Calculated properties

| compound | symmetry | case | method | V/N [Å³ per atom] | experiment |
|---|---|---|---|---|---|
| CsHgBrCl2 | P21/m | - | GGA-PBEsol | 40.3 | - |
| Cu3P | P63/mmc | - | GGA-PBEsol | 12.3 | Cu3P (P63cm): volume 12.48 Å³/atom (diffraction) |
| AgAuN4Te2 | P-1, triclinic | - | rVV10 | 26.3 | - |
| C4Si3Ti | Pmm2, orthorhombic | (001) in-plane biaxial strain of +1% | SevenNet-l3i5 (machine-learned potential) | 11.1 | - |
| ClCsKO2 | Cm, monoclinic | - | r2SCAN meta-GGA | 27.2 | - |
| selenium disulfide | P1, triclinic | - | r²SCAN+D3(BJ) | 27.6 | - |
| Ba4Te3S | Pm-3m | - | HSE06 hybrid DFT | 41.3 | - |
| BiIn4Sb3 | I4mm, tetragonal | under an applied pressure of 1.5 GPa | r²SCAN-L | 28.9 | - |
| C6Si2VW3 | P3m1, trigonal | - | HSE06 hybrid DFT | 11.6 | - |
| Ag3O4Sb | P-43n, cubic | +2% uniaxial deformation along [110] | PET-OMat-S (machine-learned potential) | 16.1 | - |
| MoRe2Ti | Fm-3m, cubic | - | BEEF-vdW | 15.3 | - |
| face-centered cubic iridium | - | -2.25% uniaxial deformation along [111] | r2SCAN meta-GGA | 14.0 | unstrained Ir (Fm-3m): volume 14.15 Å³/atom (diffraction) |
| Cd3HgSeTe3 | R3m | - | DFT-LDA | 31.8 | - |
| ordered Ga0.5Al0.5N | Pmmn, orthorhombic | - | r2SCAN meta-GGA | 8.8 | - |
| B8Lu3Sc | P6/mmm, hexagonal | (11-20) in-plane biaxial strain of +2% | MACE-MPA-0 (machine-learned potential) | 11.2 | - |
| MgIn3Sc4Ni2 | Amm2 | - | r²SCAN+rVV10 | 19.7 | - |